Computed values

At the HSEsol level, tetragonal HfZr3O8 [I-42m] shows a computed band gap of 5.73 eV.
According to GGA-PBEsol, tetragonal SnSiO4 [I4_1md] has a computed band gap of 2.36 eV.
At the rev-vdW-DF2 level, orthorhombic GeSnO2 [Pma2] shows a computed band gap of 1.83 eV.
According to r²SCAN, trigonal W4S3Se5 [P3m1] (P3m1 order with 30% unlike pairs) has a computed band gap of 0.82 eV.
According to PBE0@PBE, phenacite-type Ge3N4 has a computed band gap of 4.16 eV.
According to PBE+D3(BJ), Janus PtSSe [P3m1] (+2.4% biaxial strain in the (0001) plane, other dimensions held) has a computed band gap of 0.00 eV.
According to LDA, wurtzite SiC (started as wurtzite) has a computed band gap of 2.13 eV. Measurements on it find a band gap of 3.2 eV (2H).
At the GGA-PBEsol level, HfTi3O8 [Cm] (+1.2% shear strain between [001] and [010]) shows a computed band gap of 2.86 eV.
According to HSE06@PBE, rhombohedral Cs2ZrBr3I3 [R3m] (+3% biaxial strain in the (0001) plane) has a computed band gap of 3.39 eV.
According to GGA-PBEsol, La3AlC [Pm-3m] (+3.6% shear strain between [110] and [001]) has a computed band gap of 0.00 eV.
At the GGA-PBEsol level, L11 CoPt [R-3m] (-3% uniaxial strain along [0001]) shows a computed band gap of 0.00 eV. As measured, unstrained CoPt (P4/mmm) has a band gap of 0 eV (metallic, no gap).
At the HSEsol level, rhombohedral BiFeO3 [R3c] shows a computed band gap of 3.25 eV.
At the HSE06@PBE level, rhombohedral WS2 (at 0.5 GPa) shows a computed band gap of 1.43 eV. In the lab, WS2 (3R, R3m) at ambient pressure shows an optical gap of 2.07 eV.
At the HSE06@PBE level, AlAs shows a computed band gap of 2.14 eV. Experimentally, it has a band gap of 2.2 eV (zinc blende, 300 K).
According to HSE03, TeSe2 [P43212] (+1% biaxial strain in the (110) plane) (remark: doubtful: the step to a band edge, which was taken from another method's bands, may not hold here) has a computed band gap of 0.97 eV.
At the HSE06@PBE level, monoclinic SnSi5N8 [Pm] shows a computed band gap of 4.51 eV.
According to r²SCAN+D3(BJ), GeSiO4 [P1] (P1 order with 25% unlike pairs) has a computed band gap of 4.52 eV.
According to GW (G0W0@PBE), ZnTe (+2.25% biaxial strain in the (001) plane) has a computed band gap of 2.03 eV. In experiments on unstrained ZnTe (zincblende, F-43m), the band gap is 2.3 eV.
At the non-SCC DFTB+LJ (tight binding) level, hexagonal BN (-0.8% uniaxial strain along [0001]) shows a computed band gap of 3.37 eV. Experimentally, unstrained BN (hexagonal, P63/mmc) has a band gap of 5.96 eV (indirect).
At the mBJ level, tetragonal HfSiS [P4/nmm] (-1% biaxial strain in the (001) plane) shows a computed band gap of 0.00 eV. As measured, unstrained HfSiS (PbFCl-type tetragonal, P4/nmm) has a band gap of 0 eV (metallic, no gap).
According to PBE+D3, monoclinic Mg4SSe3 [Cm] has a computed band gap of 2.78 eV.
According to HSE, trigonal Li2RhGaO4 [P-3m1] has a computed band gap of 2.53 eV.
At the PBE0@PBE level, tetragonal KNaLi2Se2 [P4mm] (-2% biaxial strain in the (001) plane) shows a computed band gap of 3.72 eV.
At the optB88-vdW level, trigonal Ga2AlN2P [P3m1] (+0.75% biaxial strain in the (0001) plane) shows a computed band gap of 0.00 eV.